Computed values

Compound  Symmetry  Case  Theory  Remark  Result  expt.
monoclinic Ir3BaO6  C2/m  -  DFT-r2SCAN  -  volume 15.3 Å³/atom  -
rhombohedral PtSb2P6O22  R-3  -  r²SCAN+rVV10  -  bulk modulus 63 GPa  -
KBa3Zn3Al2Si18  P23  -  DFT-r2SCAN  -  shear modulus 35 GPa; Young's modulus 91 GPa  -
tetragonal ordered BiHf12.5Zr6.5Ge6O52  I-4  -  DFT-r2SCAN  -  density 8.32 g/cm³; energy above competing phases 26 meV/atom; cohesive energy 6.93 eV/atom  -
tetragonal BiPt5Y10  P4/nbm  -  BEEF-vdW  the magnetic order is undecided  largest atomic moment 0.05 μB; magnetisation 0.02 T; size of the spin polarisation at Fermi level 3 %  -
tetragonal Au2SmSi2  I4/mmm  (101) surface plane  DFT-r2SCAN  -  surface energy 1.17 J/m2  -
Sr3Zr4Zn10  P-6m2  -  r²SCAN+rVV10  -  calculated band gap 0.00 eV  -
ZnPa2O6  P-31m  -  r²SCANh  -  energy of formation -3.11 eV/atom  -
orthorhombic potassium niobium oxide  Amm2  -  r²SCAN, without spin-orbit coupling, at 300 K  -  density-of-states mass of the electrons 0.61 mₑ; density-of-states mass of the holes 4.47 mₑ  -
tetragonal YCsTe4  P4/nmm  (111) surface plane  r²SCAN+rVV10  -  surface energy 0.36 J/m2  -
LaFe9Si4  I4/mcm  -  DFT-r2SCAN  -  density 6.61 g/cm³; energy above competing phases 33 meV/atom; cohesive energy 4.90 eV/atom; states at Fermi level 0.68 per eV per atom  -
Ca4MgTeSe4  I4/m  -  HSE06 with spin-orbit coupling  -  excess of the least direct gap over the band gap by HSE06 with spin-orbit coupling 0.40 eV; narrowing of HSE06's band gap by spin-orbit coupling 0.20 eV  -
orthorhombic Rh4Rb2SiAs3  Amm2  -  DFT-r2SCAN  -  net moment 0.00 μB/atom  -
rhombohedral IrOs  R-3m  -  DFT-r2SCAN  -  bulk modulus 404 GPa  -
Mn3V2O8  Cmce  -  r²SCAN+U  -  volume 11.9 Å³/atom  volume 11.96 Å³/atom (153 K, diffraction)
Au2GaAlO4  P-3m1  -  DFT-r2SCAN  -  volume 11.6 Å³/atom  -